Relaxed structures from a DFT study of Ni on Zr's site in ZrO2 (P42/nmc)

They can include metastable forms and reference structures, such as a clean host or a free molecule. Learned potentials proposed many of the starting structures, and made any amorphous part.

A periodic cell (NiO40Zr19, charge +3, net moment 3 μB), relaxed in HSE06 with forces of up to 0.19 eV/Å left:
60
Lattice="3.6008 7.2017 -5.2272 3.6008 7.2017 5.2272 7.2017 -3.6008 -5.2272" pbc="T T T"
O 9.932 2.768 -8.045
O 8.077 4.45 -7.591
Zr 6.312 4.423 -6.485
Zr 9.936 4.364 -6.515
Zr 9.964 7.969 -6.401
O 6.417 6.234 -5.487
O 6.298 2.642 -5.407
O 9.975 2.603 -5.384
O 13.502 10.008 -5.379
O 10.04 6.148 -5.344
O 8.186 4.364 -5.025
O 4.467 4.492 -4.967
O 8.12 0.816 -4.926
O 11.725 8.129 -4.873
O 8.307 8.017 -4.844
Zr 8.257 6.136 -4.052
Zr 4.507 2.618 -3.96
Zr 8.265 9.944 -4.042
Zr 8.121 2.617 -3.855
Zr 4.46 6.293 -3.927
Zr 11.786 6.307 -3.859
Zr 11.692 9.976 -3.895
Zr 8.03 -1.002 -3.791
O 6.42 6.35 -2.958
O 2.783 2.583 -2.85
O 6.368 10.145 -2.87
O 6.312 2.718 -2.833
O 9.926 9.695 -2.791
O 6.31 -0.98 -2.702
O 9.882 2.632 -2.744
O 9.769 6.526 -2.689
O 7.158 9.024 -2.48
O 8.174 4.461 -2.438
O 4.552 4.565 -2.398
O 4.599 0.846 -2.285
O 8.108 0.851 -2.294
O 11.861 7.997 -2.28
O 4.576 8.186 -2.272
O 8.182 11.754 -2.331
O 6.525 6.486 -1.555
Zr 6.357 4.313 -1.385
Zr 2.724 0.887 -1.314
Zr 2.849 4.468 -1.285
Zr 9.857 4.567 -1.258
Zr 10.161 8.046 -1.176
Zr 6.333 11.761 -1.219
Ni 6.059 8.235 -0.989
O 3.009 2.701 -0.278
O 6.361 2.643 -0.212
O 6.209 9.943 -0.198
O 9.966 6.25 -0.057
O 4.83 4.642 0.224
O 7.923 4.614 0.231
O 7.991 8.01 0.229
O 1.075 0.902 0.31
O 4.678 7.97 0.349
Zr 8.183 6.338 1.443
Zr 4.424 6.264 1.453
O 6.314 6.433 2.256
O 4.423 8.192 2.937

A periodic cell (NiO40Zr19, charge +3, net moment 1 μB), relaxed in HSE06 with forces of up to 0.16 eV/Å left:
60
Lattice="3.6008 7.2017 -5.2272 3.6008 7.2017 5.2272 7.2017 -3.6008 -5.2272" pbc="T T T"
O 9.911 2.743 -8.048
O 8.079 4.452 -7.598
Zr 6.324 4.43 -6.483
Zr 9.959 4.371 -6.549
Zr 9.965 7.971 -6.401
O 6.411 6.232 -5.482
O 9.999 2.625 -5.387
O 6.317 2.659 -5.405
O 13.491 10.014 -5.385
O 10.054 6.137 -5.336
O 8.184 4.373 -5.021
O 4.43 4.484 -4.96
O 8.124 0.826 -4.927
O 11.733 8.134 -4.875
O 8.302 8.017 -4.829
Zr 8.247 6.134 -4.036
Zr 8.266 9.941 -4.033
Zr 4.526 2.621 -3.941
Zr 8.121 2.627 -3.863
Zr 4.448 6.304 -3.914
Zr 11.782 6.306 -3.864
Zr 11.685 9.975 -3.897
Zr 8.029 -1.026 -3.793
O 2.784 2.591 -2.855
O 6.397 6.357 -2.942
O 6.319 2.722 -2.826
O 9.918 9.694 -2.786
O 6.38 10.092 -2.848
O 6.298 -0.951 -2.702
O 9.889 2.625 -2.749
O 9.765 6.527 -2.683
O 8.168 4.47 -2.432
O 4.547 4.564 -2.389
O 7.158 8.976 -2.398
O 8.111 0.846 -2.297
O 4.592 0.858 -2.272
O 11.851 7.989 -2.279
O 4.531 8.178 -2.343
O 8.182 11.746 -2.336
O 6.443 6.5 -1.532
Zr 6.348 4.324 -1.378
Zr 2.716 0.89 -1.318
Zr 2.834 4.473 -1.284
Zr 9.861 4.568 -1.269
Zr 10.153 8.045 -1.16
Zr 6.326 11.772 -1.227
Ni 6.115 8.274 -0.987
O 2.999 2.703 -0.269
O 6.352 2.643 -0.207
O 6.157 9.922 -0.213
O 9.978 6.238 -0.056
O 4.829 4.624 0.237
O 7.919 4.622 0.229
O 8.062 8.03 0.233
O 1.077 0.895 0.273
O 4.793 7.946 0.298
Zr 4.439 6.258 1.442
Zr 8.184 6.346 1.437
O 6.321 6.432 2.261
O 4.419 8.19 2.892

A periodic cell (NiO40Zr19, charge -4, net moment 2 μB), relaxed in HSE06 with forces of up to 0.14 eV/Å left:
60
Lattice="3.6008 7.2017 -5.2272 3.6008 7.2017 5.2272 7.2017 -3.6008 -5.2272" pbc="T T T"
O 9.872 2.245 -8.393
O 8.222 4.469 -7.647
Zr 6.351 4.515 -6.499
Zr 9.911 4.759 -6.441
O 9.602 2.775 -5.799
O 13.781 9.812 -5.727
O 6.481 2.699 -5.591
O 6.171 6.312 -5.519
O 9.686 6.538 -5.381
O 8.052 4.631 -4.973
O 11.744 8.14 -5.022
O 8.076 0.844 -4.918
O 4.642 4.378 -4.91
O 7.742 8.146 -4.771
Zr 8.154 2.745 -4.035
Zr 4.5 6.299 -4.02
Zr 11.686 6.298 -3.986
Zr 8.111 -0.954 -3.89
Zr 8.045 9.941 -3.912
Zr 4.433 2.645 -3.762
Zr 8.079 6.392 -3.769
Zr 11.618 9.856 -3.849
O 9.972 2.984 -3.176
O 6.374 2.707 -2.933
O 6.23 6.058 -2.929
O 9.951 6.083 -2.888
O 9.845 10.165 -2.924
O 6.297 -0.718 -2.829
O 2.582 2.745 -2.79
O 6.295 9.949 -2.83
O 4.196 7.911 -2.58
O 8.282 1.156 -2.382
O 8.304 8.058 -2.388
O 11.513 8.11 -2.367
O 8.096 4.491 -2.318
O 8.089 11.838 -2.293
O 4.476 4.302 -2.217
O 4.535 1.177 -2.105
Zr 6.508 0.973 -1.417
Zr 9.972 4.398 -1.442
Zr 2.595 4.534 -1.352
Zr 6.292 4.526 -1.355
Ni 5.429 8.795 -1.318
Zr 2.738 0.952 -1.217
Zr 9.818 8.032 -1.157
Zr 6.348 11.507 -1.188
O 9.896 6.185 -0.261
O 6.22 2.686 -0.235
O 2.623 2.758 -0.216
O 6.39 6.086 -0.07
O 6.444 9.855 -0.023
O 0.923 0.936 0.204
O 8.286 4.316 0.223
O 4.297 4.575 0.34
O 4.313 8.059 0.273
O 8.395 8.05 0.521
Zr 8.143 6.13 1.191
Zr 4.702 6.309 1.381
O 6.488 6.317 2.434
O 4.628 8.014 2.85

A periodic cell (NiO40Zr19, charge +6, net moment 2 μB), relaxed in DD-RSH-CAM with forces of up to 0.20 eV/Å left:
60
Lattice="3.6008 7.2017 -5.2272 3.6008 7.2017 5.2272 7.2017 -3.6008 -5.2272" pbc="T T T"
O 9.983 2.835 -7.999
O 10.048 5.956 -7.911
O 7.987 4.378 -7.544
Zr 6.098 4.437 -6.573
Zr 9.679 4.41 -6.362
O 6.201 6.241 -5.535
O 5.999 2.584 -5.448
O 13.371 9.971 -5.408
O 9.94 2.642 -5.303
O 9.817 6.227 -5.275
O 8.042 0.98 -5.11
O 4.339 4.524 -5.085
O 8.007 8.054 -5.094
O 8.001 4.412 -4.966
O 11.867 7.91 -5.037
Zr 8.011 -0.783 -4.059
Zr 4.427 6.314 -4.079
Zr 8.072 9.841 -4.048
Zr 8.059 2.667 -3.878
Zr 4.531 2.844 -3.891
Zr 8.007 6.3 -3.931
Zr 11.718 9.815 -3.925
Zr 11.584 6.275 -3.769
Zr 4.62 -1.199 -3.608
O 6.166 9.582 -3.164
O 6.145 6.738 -2.948
O 9.877 9.784 -2.876
O 6.298 2.699 -2.794
O 9.77 2.693 -2.722
O 9.86 6.39 -2.702
O 4.607 0.677 -2.46
O 8.046 0.806 -2.462
O 4.547 4.468 -2.5
O 8.13 8.173 -2.508
O 7.927 11.603 -2.473
O 8.002 4.656 -2.362
O 11.825 8.097 -2.447
Ni 6.35 8.271 -1.868
Zr 2.749 0.875 -1.407
Zr 10.07 8.131 -1.372
Zr 6.3 0.691 -1.271
Zr 6.319 4.203 -1.292
Zr 2.827 4.608 -1.328
Zr 6.169 11.845 -1.304
Zr 9.817 4.629 -1.241
O 4.572 8.155 -1.071
O 6.698 9.722 -0.692
O 6.803 7.036 -0.547
O 2.772 2.776 -0.448
O 6.365 2.486 -0.222
O 9.749 6.419 -0.083
O 4.732 4.579 0.144
O 0.764 0.961 0.283
O 7.91 4.492 0.255
O 7.528 7.592 0.295
O 4.608 8.057 0.335
Zr 4.351 6.191 1.477
O 6.328 9.679 2.121
O 6.231 6.182 2.308
O 4.403 8.08 2.868

A periodic cell (NiO40Zr19, charge +5, net moment 1 μB), relaxed in DD-RSH-CAM with forces of up to 0.13 eV/Å left:
60
Lattice="3.6008 7.2017 -5.2272 3.6008 7.2017 5.2272 7.2017 -3.6008 -5.2272" pbc="T T T"
O 9.971 2.83 -8.025
O 10.065 5.956 -7.948
O 8.012 4.421 -7.547
Zr 6.122 4.455 -6.586
Zr 9.691 4.424 -6.392
O 6.225 6.273 -5.571
O 5.989 2.599 -5.496
O 13.364 9.964 -5.447
O 9.934 2.657 -5.34
O 9.864 6.217 -5.31
O 8.03 0.988 -5.114
O 4.412 4.572 -5.078
O 8.001 4.429 -4.975
O 11.857 7.927 -5.023
O 8.007 8.046 -5.03
Zr 8.038 -0.784 -4.078
Zr 4.48 2.856 -3.952
Zr 4.476 6.302 -4.037
Zr 8.085 9.805 -3.977
Zr 11.731 9.837 -3.951
Zr 8.056 2.676 -3.888
Zr 7.959 6.294 -3.895
Zr 11.562 6.273 -3.775
Zr 4.625 -1.179 -3.649
O 6.151 9.598 -3.081
O 6.267 2.718 -2.853
O 6.152 6.477 -2.915
O 9.908 9.848 -2.906
O 9.789 2.659 -2.766
O 9.82 6.365 -2.733
O 8.027 0.834 -2.459
O 4.466 4.41 -2.487
O 11.786 8.082 -2.457
O 7.937 11.6 -2.463
O 4.591 0.643 -2.385
O 8.034 4.565 -2.358
O 8.089 8.201 -2.433
Ni 6.39 8.264 -1.809
Zr 2.734 0.875 -1.396
Zr 6.28 4.211 -1.353
Zr 9.986 8.146 -1.434
Zr 6.298 0.7 -1.269
Zr 2.775 4.589 -1.319
Zr 6.158 11.84 -1.317
Zr 9.81 4.61 -1.247
O 4.639 8.105 -1.113
O 6.895 7.103 -0.453
O 6.677 9.841 -0.538
O 2.726 2.767 -0.413
O 6.344 2.497 -0.263
O 9.76 6.404 -0.116
O 4.722 4.573 0.142
O 0.792 0.948 0.313
O 7.907 4.488 0.253
O 4.639 8.05 0.298
O 7.628 7.718 0.379
Zr 4.365 6.166 1.446
O 6.3 9.672 2.136
O 6.226 6.174 2.271
O 4.394 8.083 2.864

A periodic cell (NiO40Zr19, charge +4), relaxed in DD-RSH-CAM with forces of up to 0.27 eV/Å left:
60
Lattice="3.6008 7.2017 -5.2272 3.6008 7.2017 5.2272 7.2017 -3.6008 -5.2272" pbc="T T T"
O 10.016 2.862 -8.073
O 8.069 4.425 -7.596
Zr 6.303 4.421 -6.505
Zr 9.918 4.396 -6.526
Zr 9.958 7.963 -6.407
O 6.347 6.215 -5.456
O 6.262 2.596 -5.431
O 10.037 2.65 -5.399
O 13.508 9.995 -5.417
O 10.03 6.143 -5.324
O 4.409 4.435 -5.007
O 8.168 4.374 -5.025
O 8.172 0.834 -4.948
O 8.254 8.004 -4.855
O 11.745 8.127 -4.895
Zr 8.244 6.136 -4.016
Zr 4.489 6.221 -4.007
Zr 8.275 9.926 -4.044
Zr 4.501 2.608 -3.939
Zr 8.123 2.627 -3.878
Zr 11.795 6.295 -3.875
Zr 11.745 9.948 -3.892
Zr 8.038 -0.964 -3.769
O 2.772 2.587 -2.858
O 6.332 2.727 -2.851
O 6.368 6.408 -2.925
O 6.426 10.039 -2.871
O 9.87 2.597 -2.773
O 9.933 9.686 -2.822
O 6.287 -1.021 -2.728
O 9.826 6.542 -2.721
O 4.562 4.525 -2.438
O 8.177 4.513 -2.421
O 8.17 11.726 -2.361
O 4.6 0.847 -2.316
O 8.094 0.811 -2.317
O 11.93 8.097 -2.323
O 7.157 8.943 -2.325
O 4.662 8.424 -2.032
O 6.35 6.514 -1.523
Zr 6.359 4.307 -1.39
Zr 2.731 0.895 -1.297
Zr 2.897 4.485 -1.267
Zr 6.309 11.765 -1.264
Zr 9.864 4.601 -1.233
Zr 10.246 8.066 -1.243
Ni 6.114 8.285 -0.933
O 3.017 2.709 -0.29
O 6.346 2.625 -0.232
O 6.109 9.917 -0.241
O 9.934 6.327 -0.079
O 4.824 4.607 0.221
O 7.944 4.601 0.225
O 7.703 8.01 0.203
O 1.049 0.92 0.389
O 4.9 7.94 0.38
Zr 8.146 6.309 1.431
Zr 4.444 6.234 1.469
O 6.321 6.359 2.325
O 4.426 8.169 2.953

A periodic cell (NiO40Zr19, charge +4), relaxed in DD-RSH-CAM with forces of up to 0.13 eV/Å left:
60
Lattice="3.6008 7.2017 -5.2272 3.6008 7.2017 5.2272 7.2017 -3.6008 -5.2272" pbc="T T T"
O 10.026 2.898 -8.075
O 8.026 4.406 -7.597
Zr 6.264 4.406 -6.503
Zr 9.775 4.376 -6.517
Zr 9.954 7.96 -6.391
O 6.3 6.206 -5.478
O 6.328 2.641 -5.415
O 9.984 2.65 -5.405
O 13.531 9.961 -5.426
O 10.024 6.141 -5.347
O 8.149 0.847 -4.952
O 4.425 4.39 -5.045
O 8.165 4.405 -5.026
O 11.736 8.107 -4.896
O 8.245 8.002 -4.85
O 4.67 8.102 -4.733
Zr 4.483 6.157 -4.044
Zr 8.246 6.155 -4.002
Zr 8.251 9.939 -4.041
Zr 4.527 2.581 -3.904
Zr 8.118 2.644 -3.88
Zr 11.788 6.283 -3.855
Zr 11.72 9.924 -3.891
Zr 7.997 -0.922 -3.825
O 6.37 6.381 -2.935
O 6.377 10.094 -2.872
O 2.771 2.585 -2.84
O 9.876 2.591 -2.785
O 6.333 2.725 -2.834
O 9.916 9.671 -2.808
O 6.264 -0.982 -2.723
O 9.812 6.543 -2.719
O 4.551 4.531 -2.461
O 8.183 4.483 -2.434
O 7.203 9.031 -2.409
O 8.174 11.732 -2.387
O 8.086 0.816 -2.319
O 4.585 0.862 -2.27
O 11.915 8.115 -2.31
O 4.584 8.38 -2.11
O 6.432 6.451 -1.527
Zr 6.359 4.305 -1.389
Zr 2.736 0.893 -1.288
Zr 2.89 4.48 -1.276
Zr 6.318 11.759 -1.308
Zr 9.846 4.567 -1.23
Zr 10.212 8.078 -1.212
Ni 6.226 8.25 -0.898
O 2.994 2.714 -0.281
O 6.347 2.631 -0.206
O 6.172 9.925 -0.175
O 9.991 6.276 -0.093
O 4.799 4.634 0.189
O 7.97 4.589 0.225
O 8.006 8.018 0.254
O 4.819 7.986 0.407
Zr 4.443 6.257 1.442
Zr 8.163 6.331 1.42
O 6.323 6.402 2.263
O 4.427 8.172 3.009

A periodic cell (NiO40Zr19, charge +3, net moment 1 μB), relaxed in DD-RSH-CAM with forces of up to 0.28 eV/Å left:
60
Lattice="3.6008 7.2017 -5.2272 3.6008 7.2017 5.2272 7.2017 -3.6008 -5.2272" pbc="T T T"
O 9.912 2.729 -8.057
O 8.084 4.443 -7.585
Zr 9.944 4.375 -6.55
Zr 6.325 4.441 -6.478
O 6.411 6.242 -5.489
O 10.002 2.625 -5.405
O 6.316 2.663 -5.417
O 13.491 10.012 -5.397
O 10.048 6.141 -5.342
O 8.183 4.38 -5
O 8.113 0.834 -4.916
O 4.429 4.486 -4.948
O 11.734 8.13 -4.867
O 8.3 8.018 -4.82
Zr 8.25 6.142 -4.025
Zr 8.265 9.929 -4.031
Zr 4.538 2.637 -3.929
Zr 8.127 2.635 -3.865
Zr 4.448 6.316 -3.915
Zr 11.787 6.304 -3.869
Zr 11.684 9.965 -3.896
Zr 8.02 -1.02 -3.796
O 2.782 2.596 -2.871
O 6.391 6.348 -2.936
O 6.39 10.08 -2.87
O 9.889 2.618 -2.766
O 6.331 2.717 -2.828
O 9.919 9.699 -2.798
O 6.294 -0.939 -2.713
O 9.775 6.529 -2.692
O 4.554 4.538 -2.377
O 8.171 4.47 -2.411
O 4.499 8.17 -2.364
O 7.166 8.975 -2.394
O 8.12 0.83 -2.279
O 4.588 0.861 -2.256
O 11.85 7.991 -2.272
O 8.182 11.755 -2.321
O 6.425 6.488 -1.53
Zr 6.354 4.316 -1.372
Zr 2.716 0.897 -1.32
Zr 2.835 4.468 -1.291
Zr 9.876 4.563 -1.269
Zr 6.364 0.772 -1.178
Zr 10.165 8.047 -1.153
Zr 6.335 11.776 -1.231
Ni 6.099 8.285 -0.999
O 2.996 2.702 -0.281
O 6.352 2.638 -0.21
O 6.151 9.926 -0.221
O 9.982 6.239 -0.07
O 7.921 4.62 0.246
O 8.064 8.038 0.249
O 1.066 0.897 0.274
O 4.831 4.614 0.253
O 4.79 7.952 0.298
Zr 4.442 6.255 1.441
Zr 8.184 6.354 1.431
O 6.324 6.428 2.254
O 4.422 8.189 2.892

A periodic cell (NiO40Zr19, charge +3, net moment 3 μB), relaxed in DD-RSH-CAM with forces of up to 0.14 eV/Å left:
60
Lattice="3.6008 7.2017 -5.2272 3.6008 7.2017 5.2272 7.2017 -3.6008 -5.2272" pbc="T T T"
O 9.931 2.769 -8.053
O 8.081 4.449 -7.576
Zr 6.314 4.429 -6.481
Zr 9.932 4.369 -6.513
Zr 9.962 7.969 -6.398
O 6.419 6.24 -5.497
O 6.296 2.638 -5.421
O 9.98 2.605 -5.4
O 13.499 10.007 -5.391
O 10.036 6.15 -5.345
O 8.191 4.368 -5.007
O 4.468 4.494 -4.955
O 8.109 0.82 -4.909
O 11.718 8.135 -4.855
O 8.309 8.015 -4.832
Zr 4.509 2.628 -3.962
Zr 8.257 6.14 -4.041
Zr 8.266 9.935 -4.044
Zr 8.122 2.623 -3.852
Zr 4.455 6.298 -3.926
Zr 11.797 6.308 -3.871
Zr 11.688 9.978 -3.896
Zr 8.022 -0.998 -3.79
O 6.407 6.342 -2.954
O 2.784 2.585 -2.869
O 6.376 10.144 -2.891
O 9.883 2.625 -2.761
O 6.311 2.725 -2.846
O 9.926 9.697 -2.803
O 6.308 -0.973 -2.71
O 9.777 6.522 -2.696
O 7.159 9.028 -2.476
O 8.173 4.459 -2.419
O 4.55 4.553 -2.388
O 4.596 0.842 -2.274
O 8.109 0.847 -2.275
O 11.865 7.984 -2.27
O 4.576 8.194 -2.27
O 8.182 11.761 -2.313
O 6.506 6.476 -1.554
Zr 6.354 4.307 -1.385
Zr 2.722 0.889 -1.319
Zr 2.85 4.467 -1.286
Zr 9.865 4.562 -1.262
Zr 10.178 8.04 -1.172
Zr 6.335 11.759 -1.217
Ni 6.061 8.249 -1.003
O 3.015 2.697 -0.294
O 6.354 2.642 -0.219
O 6.191 9.951 -0.214
O 9.968 6.248 -0.068
O 4.829 4.635 0.238
O 7.92 4.613 0.244
O 7.978 8.009 0.232
O 1.072 0.903 0.324
O 4.716 7.963 0.339
Zr 8.179 6.341 1.443
Zr 4.426 6.259 1.452
O 6.314 6.428 2.249
O 4.426 8.193 2.939

A periodic cell (NiO40Zr19, charge -4, net moment 2 μB), relaxed in DD-RSH-CAM with forces of up to 0.12 eV/Å left:
60
Lattice="3.6008 7.2017 -5.2272 3.6008 7.2017 5.2272 7.2017 -3.6008 -5.2272" pbc="T T T"
O 9.872 2.261 -8.394
O 8.213 4.489 -7.631
Zr 6.339 4.517 -6.498
Zr 9.916 4.769 -6.444
O 9.607 2.777 -5.8
O 13.779 9.816 -5.735
O 6.479 2.703 -5.602
O 6.166 6.314 -5.529
O 9.651 6.535 -5.372
O 8.047 4.63 -4.964
O 11.745 8.155 -5.004
O 8.074 0.847 -4.911
O 4.634 4.385 -4.891
O 7.725 8.147 -4.756
Zr 8.151 2.749 -4.039
Zr 4.5 6.301 -4.023
Zr 11.684 6.304 -4.006
Zr 8.106 -0.945 -3.881
Zr 8.044 9.936 -3.916
Zr 4.434 2.647 -3.756
Zr 8.081 6.389 -3.771
Zr 11.621 9.869 -3.844
O 9.97 2.992 -3.181
O 6.279 -0.728 -2.852
O 6.371 2.707 -2.948
O 6.233 6.055 -2.938
O 9.959 6.081 -2.906
O 9.842 10.173 -2.939
O 2.577 2.75 -2.811
O 6.296 9.924 -2.823
O 4.236 7.897 -2.551
O 8.289 1.185 -2.395
O 8.304 8.053 -2.377
O 11.513 8.12 -2.356
O 8.1 4.492 -2.305
O 8.081 11.833 -2.283
O 4.472 4.303 -2.206
O 4.534 1.178 -2.096
Zr 6.523 0.948 -1.418
Zr 9.973 4.408 -1.442
Zr 2.596 4.54 -1.355
Zr 6.292 4.512 -1.361
Ni 5.524 8.707 -1.312
Zr 2.734 0.96 -1.213
Zr 9.821 8.036 -1.154
Zr 6.328 11.513 -1.193
O 6.224 2.682 -0.253
O 9.89 6.191 -0.272
O 2.621 2.765 -0.229
O 6.377 6.08 -0.086
O 6.459 9.843 -0.043
O 0.921 0.943 0.226
O 8.291 4.321 0.241
O 4.348 8.051 0.264
O 4.292 4.568 0.357
O 8.389 8.051 0.523
Zr 8.13 6.135 1.188
Zr 4.689 6.301 1.386
O 6.474 6.32 2.418
O 4.624 8.011 2.864

A periodic cell (NiO40Zr19, charge +4), relaxed in r2SCAN with forces of up to 0.36 eV/Å left:
60
Lattice="3.6008 7.2017 -5.2272 3.6008 7.2017 5.2272 7.2017 -3.6008 -5.2272" pbc="T T T"
O 10.003 2.838 -8.04
O 9.901 6.178 -7.935
O 8.067 4.428 -7.617
Zr 6.299 4.415 -6.501
Zr 9.924 4.39 -6.52
O 6.276 2.617 -5.387
O 10.017 2.646 -5.362
O 6.346 6.212 -5.447
O 13.506 9.999 -5.385
O 10.051 6.142 -5.313
O 8.171 4.374 -5.057
O 8.17 0.83 -4.974
O 4.426 4.443 -5.023
O 8.241 8.011 -4.885
O 11.752 8.122 -4.923
Zr 8.238 6.137 -4.034
Zr 4.485 6.227 -3.99
Zr 8.273 9.954 -4.047
Zr 4.494 2.61 -3.927
Zr 8.124 2.626 -3.877
Zr 11.78 6.293 -3.864
Zr 11.733 9.933 -3.878
Zr 8.049 -0.964 -3.795
O 6.381 6.403 -2.944
O 2.767 2.603 -2.817
O 6.328 2.701 -2.817
O 9.915 9.681 -2.787
O 6.401 10.07 -2.842
O 9.87 2.619 -2.73
O 9.792 6.548 -2.7
O 4.561 4.528 -2.456
O 8.17 4.5 -2.453
O 8.1 0.82 -2.351
O 7.173 8.947 -2.364
O 8.174 11.713 -2.389
O 4.6 0.858 -2.336
O 11.894 8.099 -2.346
O 4.666 8.366 -2.08
O 6.4 6.506 -1.516
Zr 6.358 4.304 -1.386
Zr 2.729 0.891 -1.285
Zr 2.871 4.49 -1.279
Zr 6.308 11.762 -1.253
Zr 6.364 0.763 -1.192
Zr 9.848 4.587 -1.239
Zr 10.187 8.07 -1.223
Ni 6.154 8.266 -0.947
O 2.988 2.721 -0.251
O 6.354 2.625 -0.201
O 6.15 9.923 -0.203
O 9.934 6.312 -0.057
O 4.824 4.628 0.197
O 7.934 4.607 0.205
O 7.798 8.005 0.16
O 1.062 0.914 0.358
O 4.893 7.936 0.375
Zr 8.157 6.3 1.432
Zr 4.435 6.243 1.474
O 6.32 6.38 2.332
O 4.416 8.183 2.93

A periodic cell (NiO40Zr19, charge +5, atomic moments summing to 0.9 μB), relaxed in r2SCAN with forces of up to 0.16 eV/Å left:
60
Lattice="3.6008 7.2017 -5.2272 3.6008 7.2017 5.2272 7.2017 -3.6008 -5.2272" pbc="T T T"
O 10.039 2.79 -8.023
O 8.081 4.396 -7.64
Zr 6.256 4.407 -6.562
Zr 9.933 4.375 -6.525
O 6.18 2.586 -5.437
O 6.357 6.201 -5.447
O 13.504 10.019 -5.359
O 10.006 2.622 -5.345
O 10.019 6.143 -5.334
O 8.118 4.346 -5.106
O 4.429 4.454 -5.081
O 8.138 0.84 -5.018
O 11.764 8.111 -4.952
O 8.227 8.033 -4.924
Zr 8.226 6.134 -4.094
Zr 4.516 6.219 -4.011
Zr 4.485 2.582 -3.946
Zr 8.134 2.621 -3.937
Zr 11.769 6.297 -3.86
Zr 11.77 9.936 -3.884
Zr 8.015 -0.951 -3.837
O 6.649 9.528 -2.979
O 6.375 6.432 -2.929
O 2.748 2.598 -2.804
O 6.372 2.588 -2.842
O 9.91 9.708 -2.826
O 6.28 -1.032 -2.73
O 9.827 2.643 -2.694
O 9.802 6.525 -2.725
O 4.584 4.444 -2.529
O 8.158 4.527 -2.52
O 8.022 11.572 -2.487
O 8.204 0.654 -2.378
O 11.892 8.118 -2.383
O 4.566 0.825 -2.348
O 7.247 8.651 -2.193
O 4.647 8.386 -2.05
Zr 6.386 4.281 -1.452
O 6.263 6.441 -1.495
Zr 6.366 0.734 -1.261
Zr 2.881 4.505 -1.335
Zr 9.823 4.604 -1.281
Zr 10.185 8.066 -1.269
Zr 2.731 0.914 -1.25
Zr 6.274 11.816 -1.181
Ni 6.088 8.189 -0.871
O 6.411 2.605 -0.269
O 2.968 2.778 -0.223
O 6.174 9.893 -0.212
O 9.935 6.309 -0.063
O 4.88 4.671 0.118
O 7.945 4.59 0.164
O 7.672 7.929 0.235
O 1.099 0.909 0.362
O 4.809 7.945 0.415
Zr 4.779 2.831 1.041
Zr 8.116 6.247 1.44
Zr 4.391 6.231 1.492
O 6.263 6.229 2.375
O 4.422 8.145 2.949

A periodic cell (NiO40Zr19, charge -3, atomic moments summing to 1 μB), relaxed in r2SCAN with forces of up to 0.19 eV/Å left:
60
Lattice="3.6008 7.2017 -5.2272 3.6008 7.2017 5.2272 7.2017 -3.6008 -5.2272" pbc="T T T"
O 9.888 2.573 -8.133
O 8.162 4.529 -7.54
Zr 6.358 4.509 -6.49
Zr 9.96 4.536 -6.491
O 6.45 2.692 -5.552
O 9.754 2.715 -5.554
O 9.838 6.346 -5.533
O 13.547 9.818 -5.491
O 6.332 6.345 -5.441
O 8.158 8.155 -5.015
O 8.139 0.861 -4.888
O 4.656 4.474 -4.908
O 8.066 4.545 -4.888
O 11.545 8.123 -4.91
Zr 8.084 -0.971 -3.934
Zr 4.42 2.667 -3.895
Zr 8.104 2.701 -3.89
Zr 4.504 6.285 -3.905
Zr 11.724 6.285 -3.934
Zr 8.123 6.379 -3.933
Zr 8.106 9.926 -3.907
Zr 11.705 9.904 -3.9
O 6.317 -0.776 -2.899
O 6.268 2.637 -2.925
O 9.94 2.766 -2.926
O 6.318 6.136 -2.858
O 9.889 6.181 -2.899
O 9.92 10.029 -2.904
O 6.289 10.072 -2.859
O 2.663 2.699 -2.782
O 4.39 8.077 -2.452
O 8.218 8.133 -2.454
Ni 6.304 8.104 -2.441
O 4.457 0.932 -2.342
O 8.135 1.02 -2.26
O 8.074 4.385 -2.262
O 4.473 4.466 -2.279
O 11.647 8.076 -2.312
O 8.136 11.74 -2.28
Zr 2.702 0.903 -1.28
Zr 6.302 0.982 -1.335
Zr 9.907 4.424 -1.335
Zr 2.648 4.498 -1.261
Zr 6.277 4.604 -1.267
Zr 9.849 8.074 -1.263
Zr 6.332 11.606 -1.27
O 6.257 2.788 -0.265
O 9.965 6.261 -0.306
O 2.672 2.662 -0.215
O 6.323 6.193 -0.059
O 6.281 10.019 -0.059
O 0.844 0.852 0.214
O 4.346 4.536 0.319
O 8.257 4.482 0.314
O 4.284 8.099 0.341
O 8.319 8.11 0.34
Zr 4.588 6.341 1.333
Zr 8.086 6.321 1.29
O 6.344 6.306 2.447
O 4.549 8.074 2.886
